DFT results

MACE-MPA-0 (machine-learned potential) run on TaW6 (C2/m) finished: formation enthalpy = -0.05 eV/atom
PBEsol run on indium phosphide (P63/mmc) finished: mean atomic volume = 20.7 A^3/atom [measured: InP (F-43m): volume = 25.41 Å³/atom (diffraction)]